Computed values

We ran PBEsol+DMFT on O substituting for S in CoSeS (space group P213) (1 in 8) and found that its largest long-lived d-shell local moment in the paramagnetic state is 0.862 μ_B and its largest instantaneous d-electron local moment is 1.556 μ_B. When Ir substituting for Hf (IrHf) in AlB2-type hafnium diboride (1 in 8) is calculated with HSE06 (remark: doubtful: it includes the strain energy of another functional's geometry), the substitution energy is 5.36 eV. When the (101) surface of AgAl5Ni4 (space group P4/mmm) (11.3 Å film) is calculated with LDA, the calculated electronic band gap is 0.00 eV. We ran mBEEF on a neutral Al-on-Cu antisite in Ru2CuAl3 (space group P4/mmm) (24-atom cell) and found that its electronic density of states near the Fermi level (within about 0.4 eV) is 0.299 states/eV per atom. When the (11-20) surface of Ag2CaS2 (space group P-3m1) (10.3 Å film) is calculated with N12-SX, the calculated electronic band gap is 1.93 eV. When Se substituting for Br (1-fold site) in Rb2TeBr6 (space group I4/m) (1 in 24) is calculated with PBEsol (remark: doubtful: the moment doesn't fit the electron count, so bands are partly filled on this k-mesh), the calculated largest energy gap near the Fermi level is 1.605 eV and the calculated energy separation between the highest filled and lowest empty states is 0.000 eV. In the lab, undoped Rb2TeBr6 (Fm-3m) shows an optical gap of 2.19 eV (optical). We ran PBEsol on Cs2KRbCa4Bi4 (space group I4mm) and found that its isotropic shear modulus μ (Hill approximation) is 8.35 GPa, its Hill-averaged Young's modulus is 21.56 GPa, its frequency of the highest optical mode at Γ in the computed cell is 210.2 1/cm, its formation energy referenced to the P4mm phases of CsRbCa2Bi2 and CsKCa2Bi2 is 0.090 meV/atom, its ν (Hill average) is 0.291 and its isotropic aggregate V_P is 2.500 km s⁻¹. We ran LDA on the (110) surface of Ge2STe (space group P2_1/m) (9.9 Å film) (remark: doubtful: it includes the strain energy of another functional's geometry) and found that its surface energy σ is 0.51 J m⁻². When Br substituting for Te in Ag2ZnGeTe4 (space group I-42m) (1 in 16) is calculated with LDA, the electronic density of states near the Fermi level (within about 0.4 eV) is 0.315 states/eV per atom. When the (11-20) surface of Bi2K3Na3 (space group P3m1) (11.3 Å film) is calculated with HSE06, the calculated electronic band gap is 0.54 eV. We ran HSE06 on Zn substituting for Hg (ZnHg) in tiemannite (mercury selenide) (1 in 16) and found that its calculated energy separation between the highest filled and lowest empty states is 0.000 eV. When InNiY (space group P31m) is calculated with HSE06, the electronic density of states near the Fermi level (within about 0.4 eV) is 0.525 states/eV per atom. When chalcopyrite copper gallium sulfide (space group I-42d) is calculated with M05, the calculated largest energy gap near the Fermi level is 2.988 eV and the calculated energy separation between the highest filled and lowest empty states is 2.988 eV. Measurements on it find a band gap of 2.35 eV (powder, 295 K, diffuse reflectance). When Zr substituting for Fe (ZrFe) (next to 8 Fe) in D03 Fe3Ga (1 in 24) is calculated with SevenNet-l3i5 (machine-learned potential), the substitution energy is 0.23 eV. When Pb substituting for Sn (site 3 of 4) in La3Ru2Sn7 (space group P2/m) (1 in 14) is calculated with rMS-RPBEl, the electronic density of states near the Fermi level (within about 0.4 eV) is 0.619 states/eV per atom. We ran PBEsol on the (110) surface of Y5NiAu4 (space group P4/mmm) (7.5 Å film) and found that its electronic density of states near the Fermi level (within about 0.2 eV) is 0.870 states/eV per atom.